DFT results

With derived from first-order quasi-harmonic phonons in HSE06 (with r²SCAN's k-mesh correction), we obtain for CaCN2 (R-3m) an adiabatic-to-isothermal elastic relaxation strength at 300 K with the HSE06 hybrid functional of 9.75 parts per thousand. With strained cells' levels (r²SCAN, without spin-orbit coupling), we obtain for Li2MgHfS4 (C2/m, no. 12) (temperature: 600, bands: hse06, carriers: electrons, doping: 19) a CBM deformation potential E_def of 3.5 eV. Calculations on Zr3N2 (R-3c, no. 167) with r²SCAN yield a compression modulus of 206 GPa. Experiment gives Ba2GdNbO6 (I4/m) a volume of 15.33 Å³/atom (diffraction). Calculations on Ba2GdNbO6 (I4/m) with r²SCAN yield a mean atomic volume of 15.4 Å³/atom. With r²SCAN, we obtain for Na3Sn (I4/mmm, no. 139) an enthalpy of formation of -0.19 eV per atom. With r²SCAN+rVV10, we obtain for SiTe (Cmc21) a hydrostatic piezoelectric coefficient dh of 9.1 pC/N, a lowest principal piezoelectric d coefficient (E ∥ polar axis) of -2.03 pC/N, a maximum shear piezoelectric coefficient of 21.8 pC/N and a largest squared coupling factor of the thickness-shear mode of 3.5 %. With Boltzmann equation in r²SCAN+rVV10, with Zn's mass set to 112.4, we obtain for AgZn2GaTe4 (Cm, no. 8) (temperature: 300, grain: 20, mass of: Zn, mass: 112.4) a r2SCAN Boltzmann-transport lattice thermal conductivity κ_lat at 300 K, averaged over x, y and z, with the mass of one element artificially changed of 2.06 W m⁻¹ K⁻¹, a lattice thermal conductivity along the most conductive direction at 300 K (BTE, r2SCAN, atomic mass of one element changed) of 2.59 W m⁻¹ K⁻¹, a lowest directional κL at 300 K (r2SCAN, phonon BTE, mass of one element altered) of 1.66 W m⁻¹ K⁻¹, a ratio of maximum to minimum directional lattice thermal conductivity at 300 K from the Boltzmann transport equation with r2SCAN and an altered atomic mass for one element of 1.56, an isotopically pure average lattice thermal conductivity at 300 K (r2SCAN, BTE, one element's mass changed) of 2.08 W m⁻¹ K⁻¹ and a mean fractional linewidth ⟨Γ/ω⟩ at T = 300 K from the phonon BTE (r2SCAN, one element assigned a different mass) of 2.80 %. Calculations on Ti8CN3 (Cmmm, no. 65) with r²SCAN yield a ρ of 4.85 g/cm3, an energy relative to competing phases of 0 meV per atom, an E_coh of 6.24 eV per atom and a DOS(EF) of 0.45 per eV per atom. With HSE06, we obtain for Sc2(TeO3)3 (P2_1/c, no. 14) a calculated energy gap of 4.70 eV. Calculations on Ca4SbAsO (I4mm) with HSE06 yield a calculated direct band gap of 2.02 eV. With r²SCAN, we obtain for CuGaSeS (Cc, no. 9) (temperature: 300) a κL along the highest-κ direction at 300 K (r2SCAN, BTE) of 8.73 W m⁻¹ K⁻¹, an average lattice thermal conductivity κL at 300 K without isotope scattering (Boltzmann transport equation, r2SCAN) of 7.65 W m⁻¹ K⁻¹, a four-phonon scattering rate of heat-carrying phonons normalized to their total rate at 300 K (Boltzmann equation, r2SCAN functional) of 11.4 %, a r2SCAN BTE mean free path Λ50 at 50% thermal conductivity accumulation at 300 K of 154.7 nm, a lattice contribution to the thermal conductivity along a at 300 K (Boltzmann transport, r2SCAN functional) of 7.37 W m⁻¹ K⁻¹ and a lattice thermal conductivity along the b axis at 300 K (BTE, r2SCAN) of 6.66 W m⁻¹ K⁻¹. With r²SCAN, we obtain for the (110) face of low-temperature Mn4Al11 a surface energy per unit area of 1.47 J m-2. Calculations on Fe5Co6Ge (Immm, no. 71) with r²SCAN yield a maximum on-site magnetic moment of 3.14 Bohr magnetons, a Js of 2.14 T, a magnitude of the spin polarisation P at the Fermi energy of 4 % and an energy gain of the FM state over the most stable alternative spin configuration of 161 meV per magnetic atom. With r²SCAN, we obtain for the (112) surface of Mn2Fe3 (C2/c) a surface energy per unit area of 1.93 J m-2. Calculations on HfHg6 (P4/mmm) with r²SCAN, with independent particles yield an extinction coefficient k of the film at 193 nm of 1.57 and a film refractive index at 193 nm of 0.63. With r²SCAN+U, we obtain for Fe2P2O7 (P21/c) a Λ50 (r2SCAN+U phonon BTE, 300 K) of 3.2 nm and a Γ_4ph/Γ_total of heat-carrying phonons at 300 K (r2SCAN+U, BTE) of 22.2 %. With HSE06, we obtain for Cs2LiTaTe4 (Fddd, no. 70) a calculated direct band gap of 2.08 eV. Calculations on Ag2ZnSiO4 (Pc) with r²SCAN yield a smallest principal value of the conduction-band effective mass tensor of 0.31 m0, an electron effective mass in the heaviest direction of 0.42 m0, a vertical energy gap from the conduction band edge to the next band up of 3.45 eV, a minimum interband spacing to the next-higher band over near-edge electron states of 3.27 eV, a magnitude of the exchange splitting of the conduction band edge of 0.00 eV and a hole effective mass in the lightest direction of 2.34 m0. Calculations on InSb2Te4 (R-3m, no. 166) with r²SCAN+rVV10 yield a ρ of 6.49 g/cm3, an energy relative to competing phases of 37 meV per atom, an E_coh of 2.80 eV per atom and a DOS(EF) of 0.45 per eV per atom. Calculations on the (011) face of K2TbCl5 (Pnma, no. 62) with r²SCAN (remark: 4f levels left out) yield a valence band maximum below the vacuum level of 6.82 eV. With r²SCAN, we obtain for zircon-type GdVO4 an enthalpy of formation of -3.26 eV per atom. Calculations on CuBe2GaSe4 (I-42m, no. 121) with AMSET without the carriers' screening of phonons (r²SCAN's bands fitted to HSE06's, with spin-orbit coupling) yield a polar optical phonon (POP) fraction of intrinsic hole scattering at 600 K of 97 %, an AMSET p-type PF_best/PF_worst at 600 K and the optimal doping for the best axis of 1.3, a maximum p-type power factor along the best axis at 600 K from AMSET of 16.0 μW/(cm K²), a σ (p = 10¹⁹ cm⁻³, 600 K, AMSET) of 33 S/cm and a μh (p = 10¹⁹ cm⁻³, 600 K, AMSET) of 21 cm2/V·s. With r²SCAN+rVV10, we obtain for Mg3ZnSe4 (P-43m) a lattice contribution to the thermal conductivity along a at 300 K (Boltzmann transport, r2SCAN functional) of 15.57 W m⁻¹ K⁻¹, a lattice thermal conductivity along the b axis at 300 K (BTE, r2SCAN) of 15.57 W m⁻¹ K⁻¹, a c-axis lattice thermal conductivity at 300 K from the Boltzmann transport equation with r2SCAN of 15.57 W m⁻¹ K⁻¹, a r2SCAN BTE mean free path Λ50 at 50% thermal conductivity accumulation at 300 K of 123.3 nm, an average lattice thermal conductivity κL at 300 K without isotope scattering (Boltzmann transport equation, r2SCAN) of 16.57 W m⁻¹ K⁻¹ and a 4ph share of heat-carrying phonon scattering at T = 300 K in vdW-corrected r2SCAN of 15.9 %. With anisotropic Eliashberg theory in r²SCAN, we obtain for Rh2Zn3 (P4/m) an anisotropic Eliashberg Tc (r2SCAN, with any spin-orbit correction) of 0.0 K.